Simulation summary

| Crystal | Symmetry | Case | experimental value | Theory | Remark | Result |
|---|---|---|---|---|---|---|
| Y3Sc2N5 | R-3m | - | - | GGA-PBE | doubtful | cell parameter along the c axis 41.15 Å |
| InAgTe2 | P-421m | +4.5% biaxial strain in the (100) plane | unstrained InAgTe2 (chalcopyrite, I-42d): density 6.12 g/cm³ (X-ray) | r²SCAN | - | cell parameter along the c axis 4.572 Å; ρ$_{calc}$ 6.597 g/cm^3; ⟨d$_{NN}$⟩ 2.863 Å; minimum distance from In to its nearest neighbors 3.001 Å; distance from indium to the furthest atom in its first coordination sphere 3.139 Å; (100) out-of-plane strain -5.234 % |
| SnO (tin monoxide) | Pmn2$_1$ | - | - | PBE+D3(BJ) | doubtful | cell parameter along the c axis 3.911 Å |
| Cs2SnGeBr6 | P4/m | +0.8% biaxial strain in the (100) plane | - | GGA-PBEsol | - | cell parameter along the c axis 5.683 Å; ρ$_{calc}$ 4.364 g/cm^3; ⟨d$_{NN}$⟩ 2.981 Å; minimum distance from Br to its nearest neighbors 2.736 Å; distance from bromine to the furthest atom in its first coordination sphere 2.890 Å; (100) out-of-plane strain -0.739 % |
| ordered YIn$_{0.5}$Ga$_{0.5}$O$_3$ | P$\bar{6}$m2 | -0.5% (10$\bar{1}$0) biaxial strain | - | GGA-PBEsol | - | cell parameter along the c axis 11.75 Å; ρ$_{calc}$ 5.803 g/cm^3; ⟨d$_{NN}$⟩ 2.054 Å; minimum distance from In to its nearest neighbors 2.073 Å; distance from indium to the furthest atom in its first coordination sphere 2.117 Å; (10$\bar{1}$0) out-of-plane strain 0.522 % |
| Li$_4$CoZnIn$_2$ | R3m | +1.6% (10$\bar{1}$0) biaxial strain | - | GGA-PBEsol | - | cell parameter along the c axis 22.10 Å; ρ$_{calc}$ 5.098 g/cm^3; ⟨d$_{NN}$⟩ 2.657 Å; minimum distance from In to its nearest neighbors 2.619 Å; distance from indium to the furthest atom in its first coordination sphere 3.260 Å; (10$\bar{1}$0) out-of-plane strain -0.925 % |
| B$_2$NSb | P$\bar{6}$m2 | - | - | rev-vdW-DF2 | doubtful | cell parameter along the c axis 6.414 Å |
| Zr$_4$ZnGeC$_2$ | P$\bar{6}$m2 | +1.2% axial strain in the [11$\bar{2}$0] direction | - | GGA-PBE | - | cell parameter along the c axis 14.06 Å; ρ$_{calc}$ 6.425 g/cm^3; ⟨d$_{NN}$⟩ 2.462 Å; minimum distance from C to its nearest neighbors 2.293 Å; distance from carbon to the furthest atom in its first coordination sphere 2.318 Å; mean transverse strain ε$_{trans}$ -0.332 % |
| BrF$_3$ (bromine trifluoride) | Cmc2$_1$ | - | a = 5.315, b = 7.305, c = 6.624 Å (diffraction, on the paper's own axes) | rev-vdW-DF2 | - | cell parameter along the c axis 6.089 Å; ρ$_{calc}$ 3.493 g/cm^3; ⟨d$_{NN}$⟩ 1.885 Å |
| wurtzite SiGe | P63mc | +0.8% biaxial strain in the (10-10) plane | - | GGA-PBEsol | - | cell parameter along the c axis 6.515 Å; ρ$_{calc}$ 3.856 g/cm^3; ⟨d$_{NN}$⟩ 2.404 Å; minimum distance from Si to its nearest neighbors 2.404 Å; distance from silicon to the furthest atom in its first coordination sphere 2.433 Å; (10$\bar{1}$0) out-of-plane strain -0.360 % |
| SnZnS$_2$ | R3m | -1.2% (0001) biaxial strain | - | rev-vdW-DF2 | doubtful | cell parameter along the c axis 23.50 Å; (0001) out-of-plane strain 1.116 % |
| YSc$_2$In$_2$N$_5$ | R$\bar{3}$m | -0.5% (11$\bar{2}$0) biaxial strain | - | GGA-PBEsol | - | cell parameter along the c axis 39.10 Å; ρ$_{calc}$ 6.506 g/cm^3; ⟨d$_{NN}$⟩ 2.284 Å; minimum distance from N to its nearest neighbors 2.244 Å; distance from nitrogen to the furthest atom in its first coordination sphere 2.342 Å; (11$\bar{2}$0) out-of-plane strain 0.296 % |
| ordered Sc$_{0.5}$Al$_{0.5}$N | Pna2$_1$ | - | - | GGA-PBEsol | doubtful | cell parameter along the c axis 4.789 Å |
| Zr$_2$Nb$_4$C$_3$N$_3$ | P3m1 | -2.4% (10$\bar{1}$0) biaxial strain | - | GGA-PBE | - | cell parameter along the c axis 15.98 Å; ρ$_{calc}$ 7.941 g/cm^3; ⟨d$_{NN}$⟩ 2.191 Å; minimum distance from Zr to its nearest neighbors 2.208 Å; distance from zirconium to the furthest atom in its first coordination sphere 2.340 Å; (10$\bar{1}$0) out-of-plane strain 1.467 % |
| GaAl$_2$ | I4/mmm | +0.8% axial strain in the [100] direction | - | GGA-PBEsol | doubtful: the k-mesh, or the interpolation on it, may be too coarse | cell parameter along the c axis 11.65 Å; ρ$_{calc}$ 4.104 g/cm^3; ⟨d$_{NN}$⟩ 2.832 Å; minimum distance from Ga to its nearest neighbors 2.848 Å; distance from gallium to the furthest atom in its first coordination sphere 2.948 Å; mean transverse strain ε$_{trans}$ -0.216 % |
| LaSb$_2$As$_3$ | P$\bar{6}$m2 | +1.5% (10$\bar{1}$0) biaxial strain | - | r²SCAN | - | cell parameter along the c axis 10.86 Å; ρ$_{calc}$ 6.252 g/cm^3; ⟨d$_{NN}$⟩ 2.950 Å; minimum distance from As to its nearest neighbors 2.909 Å; distance from arsenic to the furthest atom in its first coordination sphere 3.095 Å; (10$\bar{1}$0) out-of-plane strain -1.396 % |
| phi-AgIn$_2$ | - | +1.2% (100) biaxial strain | unstrained AgIn2 (CuAl2 type, I4/mcm): a = 6.883, c = 5.615 Å | GGA-PBEsol | - | cell parameter along the c axis 5.657 Å; ρ$_{calc}$ 8.551 g/cm^3; ⟨d$_{NN}$⟩ 2.898 Å; minimum distance from In to its nearest neighbors 2.933 Å; distance from indium to the furthest atom in its first coordination sphere 3.680 Å; (100) out-of-plane strain -1.179 % |
| ordered CuGa$_{0.5}$Al$_{0.5}$O$_2$ | P$\bar{3}$m1 | +3.6% (10$\bar{1}$0) biaxial strain | - | GGA-PBEsol | - | cell parameter along the c axis 11.76 Å; ρ$_{calc}$ 5.477 g/cm^3; ⟨d$_{NN}$⟩ 1.916 Å; minimum distance from Ga to its nearest neighbors 1.967 Å; distance from gallium to the furthest atom in its first coordination sphere 2.021 Å; (10$\bar{1}$0) out-of-plane strain -2.264 % |
| GaPO$_4$ (gallium phosphate) | I$\bar{4}$ | +3.6% axial strain in the [110] direction | unstrained GaPO4 (trigonal, P3121): density 3.567 g/cm³ | r²SCAN | - | cell parameter along the c axis 7.318 Å; ρ$_{calc}$ 2.978 g/cm^3; ⟨d$_{NN}$⟩ 1.580 Å; minimum distance from P to its nearest neighbors 1.530 Å; distance from phosphorus to the furthest atom in its first coordination sphere 1.532 Å; mean transverse strain ε$_{trans}$ -0.591 % |
| Y3Cu2 | P63/m | +2% biaxial strain in the (11-20) plane | - | GGA-PBEsol | - | cell parameter along the c axis 4.843 Å; ρ$_{calc}$ 5.588 g/cm^3; ⟨d$_{NN}$⟩ 2.747 Å; minimum distance from Y to its nearest neighbors 2.818 Å; distance from yttrium to the furthest atom in its first coordination sphere 3.664 Å; (11$\bar{2}$0) out-of-plane strain -2.572 % |
| ordered CrSe$_{0.5}$Te$_{0.5}$ | P4mm | +0.8% axial strain in the [100] direction | - | rev-vdW-DF2 | - | cell parameter along the c axis 6.400 Å; ρ$_{calc}$ 6.383 g/cm^3; ⟨d$_{NN}$⟩ 2.471 Å; minimum distance from Cr to its nearest neighbors 2.426 Å; distance from chromium to the furthest atom in its first coordination sphere 2.604 Å; mean transverse strain ε$_{trans}$ -0.392 % |
| AuVO2 | R-3m | +1.5% uniaxial strain along [0001] | - | PBE+D3(BJ) | doubtful | cell parameter along the c axis 23.67 Å |
| Yb$_2$SO | P4/mmm | -2% (001) biaxial strain | - | GGA-PBE | - | cell parameter along the c axis 5.299 Å; ρ$_{calc}$ 9.368 g/cm^3; distance from oxygen to the furthest atom in its first coordination sphere 2.649 Å; (001) out-of-plane strain 0.492 % |
| wurtzite copper hydride | - | +1% (10$\bar{1}$0) biaxial strain | unstrained CuH (wurtzite, P63mc): a = 2.89, c = 4.61 Å (X-ray and neutron diffraction), density 6.41 g/cm³ | GGA-PBEsol | - | cell parameter along the c axis 4.544 Å; ρ$_{calc}$ 6.824 g/cm^3; ⟨d$_{NN}$⟩ 1.716 Å; minimum distance from H to its nearest neighbors 1.716 Å; distance from hydrogen to the furthest atom in its first coordination sphere 1.727 Å; (10$\bar{1}$0) out-of-plane strain -1.171 % |
| MnFePt6 | P4/mmm | +1% biaxial strain in the (100) plane | - | GGA-PBEsol | - | cell parameter along the c axis 7.821 Å; ρ$_{calc}$ 18.25 g/cm^3; ⟨d$_{NN}$⟩ 2.722 Å; minimum distance from Mn to its nearest neighbors 2.731 Å; distance from manganese to the furthest atom in its first coordination sphere 2.776 Å |
| ordered Sn$_{0.5}$Ge$_{0.5}$Te | R$\bar{3}$m | +2% (11$\bar{2}$0) biaxial strain | - | GGA-PBEsol | - | cell parameter along the c axis 21.61 Å; ρ$_{calc}$ 6.361 g/cm^3; ⟨d$_{NN}$⟩ 3.025 Å; minimum distance from Ge to its nearest neighbors 2.985 Å; distance from germanium to the furthest atom in its first coordination sphere 3.034 Å; (11$\bar{2}$0) out-of-plane strain -1.156 % |